Calculated properties

r2SCAN run on TiCr2 (P6/mmm) finished: theoretical band gap = 0.00 eV
a test of r2SCAN+U's magnetic order (no splitting calculated) run on K2CoCl2F4 (C2/m) finished: average altermagnetic spin splitting (HSE06) = 0.000 eV
r2SCAN+U run on Li3MgCo4O8 (R-3m) finished: maximum local magnetic moment = 2.59 μ_B, E(lowest non-FM order) − E(FM) = 2 meV per magnetic atom
r2SCAN run on V2ReO6 (P4_2/mnm) finished: D_calc = 6.86 g/cm³, E_compound − E_competing phases = 15 meV/atom, cohesive energy (E_coh) = 6.07 eV/atom, density of states at the Fermi level = 0.34 per eV per atom
r2SCAN run on YSeS (P21/c) finished: magnetic moment = 0.00 μB/atom
HSEsol run on Na2LiScP2 (Ibam) finished: theoretical band gap = 1.62 eV
r2SCAN+rVV10 run on FeVF6 (P2/c) finished: D_calc = 3.83 g/cm³, E_compound − E_competing phases = -3 meV/atom, cohesive energy (E_coh) = 4.87 eV/atom
r2SCAN+rVV10 run on Co2TeS (Pmmn) finished: maximum local magnetic moment = 1.60 μ_B, magnetisation μ0M = 0.00 T, absolute spin polarisation at the Fermi level = 0.0 %, E(lowest non-FM order) − E(FM) = -8.2 meV per magnetic atom
r2SCAN run on VIrBe (Pnma) finished: V/N = 11.7 Å³/atom
r2SCAN run on CeAl8 (I4/mmm) finished: magnetic moment = 0.00 μB/atom
HSEsol run on BaAg2As2 (I4/mmm) finished: V/N = 22.6 Å³/atom; vs experiment: volume 23.02 Å³/atom (295 K, diffraction)
r2SCAN+rVV10 run on Ba2MnO3(OH) (P2_1) finished: formation enthalpy = -2.46 eV/atom
r2SCAN run on guyanaite (CrO(OH)) (Pmn2_1) finished: shear modulus μ = 115 GPa, Young's modulus of elasticity = 284 GPa
r2SCAN run on SrCdSbH (P6_3mc) finished: magnetic moment = 0.00 μB/atom
HSE06+D3 run on Li4NbS2Cl3 (P-6m2) finished: theoretical band gap = 1.65 eV
G0W0@r2SCAN run on AgHg2AuO4 (P-1), start: r²SCAN finished: minimum direct gap from r²SCAN-based G₀W₀ = 1.72 eV, difference between the direct and fundamental band gaps (G0W0 from r2SCAN) = 0.00 eV
r2SCAN run on Hf2SnO6 (P21/c) finished: V/N = 12.2 Å³/atom
r2SCAN run on BaPaNbO6 (P6_322) finished: V/N = 17.2 Å³/atom
HSE06 run on PbBiO2F (Pmn2_1) finished: theoretical minimum direct band gap = 3.16 eV
r2SCAN+rVV10 run on Zr3Pt3As4 (I-43d) finished: theoretical band gap = 1.31 eV
r2SCAN run on Ba2CdAlSi2 (P-6m2) finished: V/N = 29.1 Å³/atom
r2SCAN run on CaIr2Zn2 (P4/nmm) finished: magnetic moment = 0.00 μB/atom
HSE06 run on K3MnH5 (I4/mcm) finished: theoretical band gap = 4.13 eV
PBE run on LuPtAs (P6_3/mmc) finished: V/N = 19.7 Å³/atom
r2SCAN+D3 run on CuTe2I (C222_1) finished: formation enthalpy = -0.10 eV/atom
r2SCAN run on YFe4P12 (Im-3) finished: V/N = 13.7 Å³/atom
r2SCAN run on stannite Cu2MnGeTe4 finished: D_calc = 5.70 g/cm³, E_compound − E_competing phases = 17 meV/atom, cohesive energy (E_coh) = 3.22 eV/atom
r2SCAN run on LiMgAlO3 (C2/m) finished: magnetic moment = 0.00 μB/atom
r2SCAN run on LiGeTaO5 (Cc) finished: D_calc = 5.54 g/cm³, E_compound − E_competing phases = 15 meV/atom, cohesive energy (E_coh) = 5.96 eV/atom
r2SCAN+U run on CeCrOsO6 (P-31c) finished: formation enthalpy = -2.38 eV/atom
PBE run on TbPd2CuIn2 (P-3m1) finished: V/N = 19.0 Å³/atom
r2SCAN run on Mn2IrPt2Cu3 (P4/mmm) finished: formation enthalpy = -0.34 eV/atom